Compound  Symmetry  Functional  Average volume per atom [Å³/atom]  observed
delta′-LiAl3  Pm-3m  r2SCAN meta-GGA  16.0  -
Zr4N3  C2/m  r2SCAN meta-GGA  13.9  -
ScZrN2  P4/mmm  r2SCAN meta-GGA  11.7  -
BaIn6Sn  P4/mmm  r2SCAN meta-GGA  30.3  -
Ba3Sn2P4  P2_1/c  r2SCAN+rVV10  30.8  volume 30.63 Å³/atom (diffraction)
ordered In0.5Ga0.5AlO3  C2/c  r2SCAN meta-GGA  11.6  -
CaLaGa3  Cmcm  r2SCAN meta-GGA  24.9  -
Fe5Ni4  I4/mmm  r2SCAN meta-GGA  11.2  -
Co4GeB  Pnma  r2SCAN meta-GGA  10.3  -
CaPdCu4  Cmmm  r2SCAN meta-GGA  15.3  -
Ti6N  P-31m  r2SCAN meta-GGA  15.4  -
ordered W0.875Mo0.125  Im-3m  r2SCAN meta-GGA  15.9  -
CaZn2P2  P-3m1  r2SCAN meta-GGA  19.0  volume 19.31 Å³/atom (diffraction)
ZnAlSbTe  R3m  r2SCAN meta-GGA  29.5  -
Fe4Co5  I4/mmm  r2SCAN meta-GGA  11.4  -
Ge3AsP2  C2/m  r2SCAN+rVV10  22.2  -
Zn3BeSe4  P-43m  r2SCAN meta-GGA  21.3  -
Co3Ni  P6_3/mmc  r2SCAN meta-GGA  10.6  -
Zr2Ni2Si3  Cmcm  r2SCAN meta-GGA  14.7  -
AuAs2  Pa-3  r2SCAN meta-GGA  20.4  -
HfTa2Se6  C2/m  r2SCAN+rVV10  23.0  -
Cu3Sn  P6_3/mmc  r2SCAN meta-GGA  14.0  Cu3Sn (Cmcm): volume 14.29 Å³/atom (293 K, diffraction)
Zr3Te  I-4  r2SCAN meta-GGA  23.0  -
La2HgO4  Pnma  r2SCAN meta-GGA  18.4  -
Zn4SeS3  P-43m  r2SCAN meta-GGA  20.3  -
epsilon-Ti2N  P4_2/mnm  r2SCAN meta-GGA  12.3  volume 12.37 Å³/atom (diffraction)
TlPbBi  Cmc2_1  r2SCAN meta-GGA  33.0  -
Sr6CaH12  R-3  r2SCAN meta-GGA  18.0  -
CaPt4Ga2  P42/mnm  r2SCAN meta-GGA  17.2  -
LiBaAlF6  P2_1/c  r2SCAN meta-GGA  12.8  volume 12.84 Å³/atom (296 K, diffraction)
Ca3AlAs3  Pnma  r2SCAN meta-GGA  24.6  -
La3GaO6  Cmc2_1  r2SCAN meta-GGA  15.8  -